{"compound": "orthorhombic CrRh₂", "space_group": "Cmcm", "system": "(010) slab, 13.7 Å thick film", "method": "LDA", "work function [eV]": 5.33}
{"compound": "tetragonal Pd₂Ni", "space_group": "I4/mmm", "system": "(100) slab, 5.4 Å thick film", "method": "r2SCAN", "work function [eV]": 4.64}
{"compound": "V10Ge7", "space_group": "P-31m", "method": "LDA (VWN)", "density of states within about 0.4 eV of the Fermi level [states/eV per atom]": 0.827}
{"compound": "trigonal Rh₂Pt₇", "space_group": "P3̄1m", "system": "neutral Rh monovacancy (V_Rh), cell size N_atoms = 27", "method": "r2SCAN", "mean outward shift of the defect site's first shell of neighbours [Å]": -0.056, "largest shift of a host atom [Å]": 0.070}
{"compound": "tetragonal ScNbGe", "space_group": "I4/mmm", "method": "HSE06", "calculated band gap [eV]": 0.00}
{"compound": "triclinic Al₂Ga₂PAs₂Sb", "space_group": "P1", "method": "PBEsol", "formation energy [eV per atom]": -0.31}
{"compound": "triclinic Sn₃PtSSe₇", "space_group": "P1", "system": "Te at the Se position (Te_Se) (site 7 of 7), substitution level 1/14", "method": "LDA", "calculated gap between filled and empty levels [eV]": 0.137}
{"compound": "monoclinic KTaO₃", "space_group": "C2/c", "system": "(110) slab, 7.8 Å thick film", "measured": "bulk KTaO3 (Pm-3m): smallest direct gap 4.15 eV (295 K, spectroscopic ellipsometry)", "method": "HSE06", "calculated smallest direct gap [eV]": 4.968}
{"compound": "triclinic HfZrTiPd₄As₄", "space_group": "P1", "system": "neutral As monovacancy (V_As) (next to 4 Pd, 2 Ti and 2 Zr), relative to the pure elements, supercell of 33 atoms", "method": "WC", "remark": "doubtful: it includes the strain energy of another functional's geometry", "formation energy [eV]": 3.19}
{"compound": "AlB2", "space_group": "P6/mmm", "system": "Mn substituting for Al, 1 in 24", "method": "r2SCAN", "remark": "doubtful", "substitution energy [eV]": -0.90}
{"compound": "trigonal CaAlSiH", "space_group": "P3m1", "system": "(112̄0) slab, 4.1 Å thick film", "method": "PBEsol", "ionization potential [eV]": 3.93}
{"compound": "tetragonal Ba₅Zn₄Ga", "space_group": "P4/mmm", "system": "(110) slab, 8.5 Å thick film", "method": "HSE06", "remark": "doubtful: it includes the strain energy of another functional's geometry", "surface energy [J/m²]": 0.45}
{"compound": "monoclinic Cd₃Zn₃S₂TeSe₃", "space_group": "Pm", "method": "PET-OMAD-S (machine-learned potential)", "shear modulus (Hill average) [GPa]": 20.60, "Young's modulus (Hill average) [GPa]": 55.10, "highest zone-centre vibration of the computed cell [cm⁻¹]": 305.1, "energy of mixing from Cd3Zn3S2Se4 and Cd3Zn3S2Te4 in the Pm structure [meV/atom]": -8.398, "Poisson's ratio (Hill average)": 0.337, "longitudinal speed of sound in a polycrystal [km/s]": 3.958}
{"compound": "MoVTe4", "space_group": "Cm", "method": "rVV10", "density of states within about 0.2 eV of the Fermi level [states/eV per atom]": 0.499}
{"compound": "orthorhombic Ti₆Co₅Ir", "space_group": "Immm", "method": "HSE06", "remark": "doubtful: it includes the strain energy of another functional's geometry", "formation energy [eV per atom]": -0.64}
{"compound": "tetragonal Ta₃IrRh₂", "space_group": "P4/mmm", "system": "(101) slab, 8.3 Å thick film", "method": "r2SCAN", "surface energy [J/m²]": 2.92}